crystal & symmetry & case & measured & method & remark & result \\
\hline
CaTlSbCl6 & P312, trigonal & neutral chlorine monovacancy (V_{Cl}), periodic cell with 27 atoms & - & HSE06 & - & calculated widest gap near the Fermi level 1.874 eV; calculated gap between filled and empty levels 1.874 eV; net spin moment of the cell 1 μB; largest spin moment on one atom 0.566 μB \\
In3Al3P5As & P1, triclinic & - & - & r²SCAN+rVV10 & - & calculated widest gap near the Fermi level 1.798 eV; calculated gap between filled and empty levels 1.798 eV \\
CaIrO3-type magnesium metagermanate & - & - & MgGeO3 (Pbca): optical gap = 5.68 eV (polycrystal, 295 K, diffuse reflectance) & N12-SX & - & calculated widest gap near the Fermi level 5.169 eV; calculated gap between filled and empty levels 5.169 eV \\
Ba7Sr4Ca & P-3m1 & - & - & B3LYP & doubtful & calculated widest gap near the Fermi level 0.318 eV; calculated gap between filled and empty levels 0.318 eV \\
Zn7S4Te3 & R3m, rhombohedral & - & - & r²SCANh & - & calculated widest gap near the Fermi level 1.216 eV; calculated gap between filled and empty levels 1.216 eV \\
kagome-staircase nickel orthovanadate & - & molybdenum-for-vanadium substitution (Mo_{V}), on 1 of 4 sublattice sites & undoped Ni3V2O8 (Kagome staircase, Cmce): band gap = 2.29 eV (single crystal, 300 K, optical absorption) & HISS & doubtful & calculated widest gap near the Fermi level 1.996 eV \\
hafnium vanadium tungsten oxide HfV2WO10 & P4, tetragonal & niobium-for-vanadium substitution (Nb_{V}), on 1 of 4 sublattice sites & - & PBEsol & - & calculated widest gap near the Fermi level 1.027 eV; calculated gap between filled and empty levels 1.027 eV \\
2H-molybdenum diselenide & - & zirconium-for-molybdenum substitution (Zr_{Mo}), on 1 of 8 sublattice sites & undoped MoSe2 (2H, P63/mmc): band gap = 1.1 eV (indirect) & PBEsol & - & calculated widest gap near the Fermi level 0.506 eV; calculated gap between filled and empty levels 0.000 eV \\
In2Al5P3As4 & R3m, rhombohedral & tin-for-phosphorus substitution (Sn_{P}) (next to 4 Al), on 1 of 9 sublattice sites & - & PBEsol & doubtful: it relaxed to a cell whose proportions differ from the given one's by over 8% & calculated widest gap near the Fermi level 0.959 eV; calculated gap between filled and empty levels 0.000 eV \\
Na2NiPbO4 & P2/m & F substituting for O (next to 3 Na, 2 Ni and 1 Pb), 25% F & - & HSE06 & doubtful & calculated widest gap near the Fermi level 1.119 eV \\
CaP2O4H4 & C2/c, monoclinic & neutral hydrogen monovacancy (V_{H}) (site 1 of 2), periodic cell with 66 atoms & - & r²SCANh & doubtful & calculated widest gap near the Fermi level 2.998 eV \\
Cd5ZnSe4Te2 & Cm & - & - & LDA & - & calculated widest gap near the Fermi level 0.305 eV; calculated gap between filled and empty levels 0.305 eV \\
Rb4SSe & R-3m, rhombohedral & neutral sulfur monovacancy (V_{S}), periodic cell with 24 atoms & - & HSE06 & doubtful & calculated widest gap near the Fermi level 1.865 eV; calculated gap between filled and empty levels 0.830 eV \\
CdAt3 & C2, monoclinic & neutral astatine monovacancy (V_{At}) (site 2 of 4), periodic cell with 32 atoms & - & DD-r²SCANH & - & calculated widest gap near the Fermi level 2.106 eV; net spin moment of the cell 1 μB; largest spin moment on one atom 0.283 μB \\
Cd4Se3Te & Pm, monoclinic & neutral selenium monovacancy (V_{Se}) (site 3 of 3), periodic cell with 32 atoms & - & PBEsol & - & calculated widest gap near the Fermi level 1.078 eV; calculated gap between filled and empty levels 1.078 eV \\
sodium indium titanium fluoride NaInTiF6 & P312, trigonal & neutral fluorine monovacancy (V_{F}), periodic cell with 27 atoms & - & RS-DDH & doubtful & calculated widest gap near the Fermi level 3.171 eV \\